[LDA] GaP [P-6m2]: D(E) averaged from about 0.2 eV below to about 0.2 eV above E_F = 0.399 states/eV per atom, average Fermi velocity = 10.71 10⁵ m/s, relative energy vs. the sphalerite-type polymorph = 453.0 meV atom⁻¹
[SOGGA] NiCuP [F-43m]: D(E) averaged from about 0.2 eV below to about 0.2 eV above E_F = 0.552 states/eV per atom, average Fermi velocity = 6.644 10⁵ m/s, polycrystalline shear modulus in the Voigt-Reuss-Hill approximation = 63.54 GPa, Young's modulus E in the Hill approximation = 170.3 GPa, elastic stiffness coefficient c11 = 248.2 GPa, elastic stiffness coefficient c12 = 142.5 GPa
[LDA] Ti2GaSn [I-4m2]: D(E) averaged from about 0.2 eV below to about 0.2 eV above E_F = 0.641 states/eV per atom, average Fermi velocity = 3.329 10⁵ m/s
[HSE12s+SOC] VW₃C₂Si₂ [P3m1]: D(E) averaged from about 0.2 eV below to about 0.2 eV above E_F = 0.436 states/eV per atom
[PBEsol+D3(BJ)] AlCd₃Ca [I4mm], P = 2 GPa: D(E) averaged from about 0.2 eV below to about 0.2 eV above E_F = 0.464 states/eV per atom
[LDA+SOC] NbHf₃C₂N₂ [Pmm2]: D(E) averaged from about 0.2 eV below to about 0.2 eV above E_F = 0.248 states/eV per atom
[vdW-DF2] Pd8Te [I4/mmm], +1% uniaxial strain along [001]: D(E) averaged from about 0.2 eV below to about 0.2 eV above E_F = 1.026 states/eV per atom
[BLYP] In₂Y₂Se [R-3m]: D(E) averaged from about 0.2 eV below to about 0.2 eV above E_F = 0.254 states/eV per atom
[r²SCAN] Ta3Ge5As [C2]: D(E) averaged from about 0.2 eV below to about 0.2 eV above E_F = 0.302 states/eV per atom
[WC] Cu₄Ti₃ [I4/mmm]: D(E) averaged from about 0.2 eV below to about 0.2 eV above E_F = 0.533 states/eV per atom, spin polarization near the Fermi level = 2.42 %, largest local spin magnetic moment μ_spin = 0.249 μB [observed: ordered moment 0.17 μB (single crystal, for Ti, 5 K, single-crystal neutron diffraction)]
[LDA] PtIrW₂ [Cmmm]: D(E) averaged from about 0.2 eV below to about 0.2 eV above E_F = 0.581 states/eV per atom, average Fermi velocity = 4.891 10⁵ m/s
[SCAN+rVV10] Ru₂VSi [P4/mmm]: D(E) averaged from about 0.2 eV below to about 0.2 eV above E_F = 0.641 states/eV per atom, average Fermi velocity = 3.918 10⁵ m/s
[rSCAN] AlBNP [Pmm2], -1.2% uniaxial strain along [001]: D(E) averaged from about 0.2 eV below to about 0.2 eV above E_F = 0.148 states/eV per atom
[r2SCAN+rVV10] Cu₃Pd [P6₃/mmc]: D(E) averaged from about 0.2 eV below to about 0.2 eV above E_F = 0.316 states/eV per atom, total-energy difference E − E_I4/mmm = -0.97 meV atom⁻¹
[rMS-RPBEl] Ni₄LuGe [F-43m], using the LuNi₄Sn cell parameters: D(E) averaged from about 0.2 eV below to about 0.2 eV above E_F = 0.818 states/eV per atom
[r²SCAN] Al₃La [Pm-3m] (remark: doubtful): D(E) averaged from about 0.2 eV below to about 0.2 eV above E_F = 0.415 states/eV per atom, average Fermi velocity = 6.565 10⁵ m/s
[PBEsol+SOC] AlCoRu [Cmcm]: D(E) averaged from about 0.2 eV below to about 0.2 eV above E_F = 1.036 states/eV per atom, largest local spin magnetic moment μ_spin = 1.602 μB, magnitude of the largest atomic orbital magnetic moment = 0.086 μB
[r²SCAN] Cu₃Ni₂Zr [P6/mmm], using the ZrNi₂Zn₃ cell parameters: D(E) averaged from about 0.2 eV below to about 0.2 eV above E_F = 0.578 states/eV per atom, largest local spin magnetic moment μ_spin = 0.000 μB, isotropically averaged Drude plasma energy = 4.076 eV, intraband plasma energy for polarisation parallel to the basal plane = 3.323 eV, intraband plasma frequency ω_p (E ∥ c) = 5.269 eV, (ρλ)_avg over directions = 13.99 10⁻¹⁶ Ω m²
[SCAN] V [Im-3m], started as bcc: D(E) averaged from about 0.2 eV below to about 0.2 eV above E_F = 1.728 states/eV per atom, average Fermi velocity = 4.084 10⁵ m/s
[LDA] Au₃Ru [Pm-3m] (remark: doubtful): D(E) averaged from about 0.2 eV below to about 0.2 eV above E_F = 1.403 states/eV per atom
[vdW-DF-cx] Pd₅MgSe [P4/mmm]: D(E) averaged from about 0.2 eV below to about 0.2 eV above E_F = 0.319 states/eV per atom
[WC] Sc₄Sb₂AsTe [Cmmm], using the Sc₄Bi₂AsTe cell parameters: D(E) averaged from about 0.2 eV below to about 0.2 eV above E_F = 0.366 states/eV per atom
[AM05] W₃Nb₂TaC₃ [P3m1]: D(E) averaged from about 0.2 eV below to about 0.2 eV above E_F = 0.354 states/eV per atom
[r2SCAN+rVV10] full-Heusler AlFeCo₂, biaxial ε_∥ = -2%, (001) plane: D(E) averaged from about 0.2 eV below to about 0.2 eV above E_F = 0.250 states/eV per atom, average Fermi velocity = 6.497 10⁵ m/s, spin polarization near the Fermi level = 48.19 %, largest local spin magnetic moment μ_spin = 2.926 μB, energy relative to the unstrained structure = 8.560 meV atom⁻¹, mean in-plane stress (negative in compression) = -6.238 GPa [observed: CoFe0.5Al0.5 (Pm-3m): ordered moment 2.68 μB (film, 10 nm, for Fe, 300 K, XMCD sum rules)]
[r²SCAN] InAuZr [P6₃mc]: D(E) averaged from about 0.2 eV below to about 0.2 eV above E_F = 0.272 states/eV per atom, isotropically averaged Drude plasma energy = 1.989 eV, intraband plasma energy for polarisation parallel to the basal plane = 2.147 eV, intraband plasma frequency ω_p (E ∥ c) = 1.629 eV, (ρλ)_avg over directions = 46.31 10⁻¹⁶ Ω m², basal-plane ρλ = 45.61 10⁻¹⁶ Ω m²
[HSE06] CoLuC₂ [Amm2], [001]–[010] shear strain: +0.75%: D(E) averaged from about 0.2 eV below to about 0.2 eV above E_F = 0.172 states/eV per atom, energy relative to the unstrained structure = 0.309 meV atom⁻¹, shear stress σ_s = 1.170 GPa
[PBEsol+SOC] TiNiIn [P63/mmc]: D(E) averaged from about 0.2 eV below to about 0.2 eV above E_F = 0.772 states/eV per atom
[GGA-PBEsol] GaNbY [P4/nmm]: D(E) averaged from about 0.2 eV below to about 0.2 eV above E_F = 0.821 states/eV per atom, isotropically averaged Drude plasma energy = 3.673 eV, intraband plasma energy for polarisation parallel to the basal plane = 4.247 eV, intraband plasma frequency ω_p (E ∥ c) = 2.099 eV, (ρλ)_avg over directions = 16.86 10⁻¹⁶ Ω m², basal-plane ρλ = 13.13 10⁻¹⁶ Ω m²
[HSE06] MnRh2Al3 [P4/mmm], +0.75% biaxial strain in the (001) plane: D(E) averaged from about 0.2 eV below to about 0.2 eV above E_F = 0.224 states/eV per atom, spin polarization near the Fermi level = -26.00 %, largest local spin magnetic moment μ_spin = 3.713 μB, energy relative to the unstrained structure = 1.334 meV atom⁻¹, mean in-plane stress (negative in compression) = 1.874 GPa
[HISS+SOC] Co₂Mo [Cmcm], P = 10 GPa: D(E) averaged from about 0.2 eV below to about 0.2 eV above E_F = 0.482 states/eV per atom
[HISS] TlOsOCl₄ [C2/m], biaxial ε_∥ = +2%, (100) plane: D(E) averaged from about 0.2 eV below to about 0.2 eV above E_F = 0.276 states/eV per atom
[MS-B86bl] PtSe [R3m], biaxial ε_∥ = +2%, (0001) plane: D(E) averaged from about 0.2 eV below to about 0.2 eV above E_F = 0.483 states/eV per atom